## AuCoGe2 in Pmn2_1, uniaxial [100] strain of -4.5%
PET-OMat-S (machine-learned potential) results
volume: 15.9 Å3/atom

## Zn4Se3O in P-43m
HSE06@PBE results
calculated minimum direct energy gap: 1.194 eV

## TiVCN in R3m, uniaxial [0001] strain of +2.4%
PET-OMAD-S (machine-learned potential) results
volume: 9.2 Å3/atom

## VSe2, sheet, +3% uniaxial strain along a shortest lattice vector, other dimensions held
PBE results
remark: doubtful
magnetic moment: 0.27 Bohr magnetons per atom

## Sn4S5SeTe2 in Cm
PBE results
volume: 27.7 Å3/atom

## rutile MgF2 in P42/mnm, -3.6% biaxial strain in the (001) plane
LDA results
volume: 10.0 Å3/atom
experiment: unstrained MgF2 (P42/mnm): volume = 10.88 Å³/atom (diffraction)

## zincblende SiGe
LDA results
Hill shear modulus: 62.49 GPa
Hill Young's modulus EH: 150.9 GPa
C11: 148.8 GPa
C12: 54.31 GPa
C44: 75.38 GPa

## NbBiO4 in Cmmm
PBEsol results
calculated minimum direct energy gap: 1.290 eV
experiment: NbBiO4 (P-1): band gap = 3.36 eV (powder, diffuse reflectance)

## In2YLaO6 in P4/mmm
SevenNet-0 (machine-learned potential) results
volume: 14.3 Å3/atom

## Co2Ru2MoTa in Imm2
r²SCAN results
remark: doubtful: it includes the strain energy of another functional's geometry
formation energy from the elements: 0.04 eV per atom

## TiHfO4 in I-4m2, P = 2.5 GPa
PBEsol results
calculated energy band gap: 2.25 eV
experiment: TiHfO4 (orthorhombic, Pbcn): optical gap = 3.42 eV (film, annealed, indirect allowed transition, XPS Hf:Ti 0.38:0.62, optical absorption)

## Mn2Ni2N in Cmmm
PBE results
mass per unit volume: 7.480 g/cm3
avg. NN distance rNN: 1.932 Å
lattice parameter along the a axis: 6.085 Å
unit-cell parameter b: 6.377 Å
c-axis lattice parameter: 2.760 Å
mean first-shell distance at the Ni site: 1.931 Å

## ErLa15Ni13 in Amm2
PBE results
volume: 23.0 Å3/atom

## Mo2WTaP4 in Pmm2, (001) biaxial strain, ε = -1.6%
r²SCAN results
lattice parameter along the a axis: 3.159 Å
unit-cell parameter b: 3.201 Å
c-axis lattice parameter: 11.47 Å
mass per unit volume: 9.738 g/cm3
avg. NN distance rNN: 2.449 Å
min. Mo–1NN distance: 2.429 Å

## VTi3O8 in Cmmm
PBE results
remark: doubtful
density of states N(E) averaged over approximately EF ± 0.4 eV: 0.283 states/eV per atom
spin polarization near the Fermi level: 89.13 %

## Sn2Ge3Si3 in P3m1
r²SCAN results
formation energy from the elements: 0.10 eV per atom